First-principles data

crystal  symmetry  system  experiment  theory  remark  result
SnGeO4  Pnc2  neutral Ge-on-Sn antisite, 24-atom cell, from the pure elements  -  r²SCAN  doubtful: it includes the strain energy of another functional's geometry  formation energy E_f 0.61 eV
zinc-blende HgSe  F-43m  (110) surface, 13.0 Å film  bulk HgSe (F-43m): band gap = 0.0 eV (zero-gap material)  HSE  -  theoretical bandgap energy 0.93 eV
Ti3Co2Si3  No. 63  -  -  SevenNet-l3i5 (machine-learned potential)  -  bulk modulus 169 GPa
GaAl2P3  No. 9  -  -  PBE+D3(BJ)  -  theoretical bandgap energy 1.66 eV
Pt2AgCu4Al3  No. 8  -  -  r²SCAN  -  density of states within about 0.2 eV of the Fermi energy 0.372 states/eV per atom
Au2Cu  P-3m1  (0001) surface, 20.1 Å film  -  r²SCAN  -  density of states within about 0.2 eV of the Fermi energy 0.271 states/eV per atom
In6PAs5  No. 1  V_As⁰ (site 2 of 5), periodic cell with 24 atoms  -  HSE  doubtful  net spin magnetization integrated over the cell 0.000 Bohr magnetons; maximum local spin moment 0.000 Bohr magnetons
CdS  No. 194  -  CdS (F-43m): volume = 24.81 Å³/atom (diffraction)  GGA-PBE  -  average volume per atom 21.2 A^3/atom
ZrSnTe4  No. 10  -  -  PBE+D3(BJ)  -  density of states within about 0.2 eV of the Fermi energy 0.446 states/eV per atom
Co2NiCu  I4/mmm  (100) surface, 3.4 Å film  -  GGA-PBEsol  -  specific surface energy 2.38 J/m^2
ilmenite-type LiNbO3(0001) slab  -  slab thickness = 4.7 Å  LiNbO3 (R3c): electron affinity = 1.5 eV  optB88-vdW  -  E_vac − E_CBM 2.90 eV
rhombohedral perovskite CsGeI3  -  V_I⁰, periodic cell with 45 atoms  -  r²SCAN  -  average outward displacement of the defect's nearest neighbors 0.237 angstrom; maximum displacement of a host atom from its unrelaxed position 0.381 angstrom
Ru2Co3Si5(110) slab  No. 123  slab thickness = 4.1 Å  -  GGA-PBEsol  -  mean NN distance 2.358 angstrom; vertical distance between the film's topmost and bottommost nuclei 2.128 angstrom; smallest interatomic separation 2.328 angstrom
HfCo2Si  No. 123  -  -  GGA-PBEsol  -  θ_D^el 391.9 K
InAlSb2  R3m  neutral Al-on-In antisite, 28-atom cell  -  GGA-PBEsol  -  average outward displacement of the defect's nearest neighbors -0.118 angstrom; maximum displacement of a host atom from its unrelaxed position 0.122 angstrom
Pb2SSe  P4/nmm  -  -  GGA-PBEsol  -  ΔH_f -0.54 eV per atom
Ni4GeSi3  No. 146  Pb_Ge, 1-in-4 replacement  -  r²SCAN  -  density of states within about 0.4 eV of the Fermi energy 0.379 states/eV per atom
Hf2Au  I4/mmm  neutral H interstitial, under -0.75% of biaxial strain in the (001) plane, 27-atom cell, Hf-rich  -  GGA-PBE  doubtful: it includes the strain energy of another functional's geometry  formation energy E_f -0.27 eV
Al2AsP  P-4m2  neutral As-on-P antisite, 32-atom cell, from the pure elements  -  revPBE  doubtful: it includes the strain energy of another functional's geometry  formation energy E_f 0.31 eV
RuNiAl3  No. 107  -  -  GGA-PBEsol  -  ΔH_f -0.61 eV per atom
ScAlCO  No. 186  Sc_i⁰, relative to the pure elements, supercell of 32 atoms  -  MACE-MPA-0 (machine-learned potential)  -  formation energy E_f 3.49 eV
WTe2  -  two-dimensional crystal  -  GGA-PBEsol  -  workfunction 3.72 eV
GaAlNP  No. 156  -  -  PET-MAD-S 1.6 (machine-learned potential)  -  ΔH_f -0.50 eV per atom
La3Mg(111) slab  No. 221  slab thickness = 8.7 Å  -  GGA-PBE  -  workfunction 3.04 eV
BiSi2NbO8  I-4m2  F substituting for O (2-fold site), 1 in 24  -  SevenNet-0 (machine-learned potential)  -  substitution energy E_sub -0.68 eV
SnSi4Ge5  No. 8  -  -  HSE06@PBE  -  theoretical largest gap near E_F 1.166 eV; theoretical occupied-unoccupied gap 1.166 eV
InTe  No. 187  two-dimensional crystal, layer count 2  InTe (P63/mmc): band gap = 2.1 eV (film, 1 layer, scanning tunnelling spectroscopy)  GGA-PBEsol  -  theoretical bandgap energy 0.96 eV
PtNiGeSi  Pmn21  -  -  SevenNet-0 (machine-learned potential)  -  min. optical phonon freq. at Γ (imag. as negative) 52.19 cm-1
SrCaF4  R-3m  Ag substituting for Ca, under -1.5% of biaxial strain in the (0001) plane ({111} on the underlying cubic axes), 1 in 4  -  GGA-PBEsol  -  net spin magnetization integrated over the cell 1 Bohr magnetons; maximum local spin moment 0.538 Bohr magnetons
CsMn2P2  I4/mmm  (101) surface, 7.3 Å film  -  GGA-PBEsol  -  specific surface energy 0.96 J/m^2
Ge5SiN8  No. 166  -  -  GGA-PBEsol  -  theoretical largest gap near E_F 2.127 eV; theoretical occupied-unoccupied gap 2.127 eV
alpha-Ti(0001) slab  -  slab thickness = 13.9 Å  bulk Ti (P63/mmc): band gap = 0 eV (a metal, no gap)  DFT-LDA  -  theoretical bandgap energy 0.00 eV